Simulation summary

Ag2GaAsSe4 (I-4, #82) / LAK / volume per atom 28.1 Å3/atom
Sr2MgTe3 (P-3m1) / DFT-LDA / volume per atom 31.4 Å3/atom
Mn3Sn2 (Pnma, #62), -1.5% equibiaxial strain in (001) / HSE (remark: doubtful) / volume per atom 20.3 Å3/atom
AgCO3 (R-3c), +2% biaxial strain in the (0001) plane / r²SCAN / volume per atom 11.5 Å3/atom
Hf3Sn (Pm-3n, #223) / PET-MAD-S 1.6 (machine-learned potential) / volume per atom 21.6 Å3/atom
NiPtBi3 (P2_1/m, #11), +1.5% strain applied along the [001] axis / HSE / volume per atom 23.2 Å3/atom
NpH2 (Fm-3m, #225), +0.8% equibiaxial strain in (001) / HSE (remark: not the ground state) / volume per atom 11.7 Å3/atom
Ba3CdO4 (Amm2, #38) / WC / volume per atom 19.9 Å3/atom
Ba3Sn5 (Cmcm), +3% biaxial strain in the (001) plane / SG4 / volume per atom 35.0 Å3/atom [lab value: unstrained Ba3Sn5 (Cmcm): volume 34.51 Å³/atom (diffraction)]
Kr (Fm-3m, #225) / HSE06+D3 / volume per atom 55.9 Å3/atom
Y2Ni3TlGe4 (P-4m2, #115) / GGA-PBEsol / volume per atom 17.1 Å3/atom
C16H12O2S9 (P-1, #2) / rVV10 / volume per atom 12.5 Å3/atom [lab value: volume 12.78 Å³/atom (150 K, diffraction)]
C18H14O2Se2 (P-1, #2), external pressure of 2 GPa / rVV10 / volume per atom 9.6 Å3/atom
Sc4Co2NiZn (R-3m), +3% uniaxial strain along [1-100] / MACE-MPA-0 (machine-learned potential) / volume per atom 16.3 Å3/atom
ordered Hg0.75Zn0.25Se0.5Te0.5 (R3m, #160) / PET-OMat-S (machine-learned potential) / volume per atom 32.0 Å3/atom
VWS3Se (P3m1), at 4 GPa / r2SCAN+D3(BJ)-ATM / volume per atom 17.2 Å3/atom
La2InO2 (I4/mmm, #139), +0.8% equibiaxial strain in (001) / r²SCAN / volume per atom 24.5 Å3/atom
Ti3Ga2 (P4/mbm, #127) / DFT-LDA / volume per atom 15.4 Å3/atom
Cu8In2Sb (C2/m) / SevenNet-0 (machine-learned potential) (remark: doubtful) / volume per atom 15.1 Å3/atom
Ti4CrMoFe2 (P4/mmm, #123) / r²SCAN (remark: doubtful: the cells may be in different spin or electronic states, so their differences needn't come from the stated change) / volume per atom 13.7 Å3/atom
Zr2Fe2GeSb (I-42d, #122), FM state / r²SCAN / volume per atom 18.9 Å3/atom
Y4SiPTeSe (P2/m) / r²SCAN / volume per atom 25.5 Å3/atom
Fe2NiSn3 (Cmmm, #65) / PET-OMat-S (machine-learned potential) / volume per atom 17.7 Å3/atom
SnCl2F (I4/mmm, #139) / HSE / volume per atom 29.9 Å3/atom
MoNbAs3 (C2/m, #12), -2.4% equibiaxial strain in (100) / GGA-PBEsol / volume per atom 17.1 Å3/atom
W2Ir3Co3 (P-6m2, #187), +1.5% equibiaxial strain in (11-20) / GGA-PBEsol / volume per atom 13.2 Å3/atom
OCl2 (I4_1/amd, #141), external pressure of 0.5 GPa / rev-vdW-DF2 / volume per atom 20.0 Å3/atom
Sr2SnCl8 (C2/m, #12) / GGA-PBEsol / volume per atom 27.6 Å3/atom
MgHg3Se4 (C2/m) / r²SCAN / volume per atom 24.6 Å3/atom
Co3Ge2S2 (R-3m) / GGA-PBEsol / volume per atom 13.2 Å3/atom
MoRuCo (P6_3/mmc, #194), +1.5% strain applied along the [1-100] axis / GGA-PBEsol / volume per atom 12.9 Å3/atom
PbBPO5 (P3_121, #152), external pressure of 3 GPa / r²SCAN / volume per atom 11.6 Å3/atom [lab value: PbBPO5 (P3121) at ambient pressure: volume 11.55 Å³/atom (diffraction)]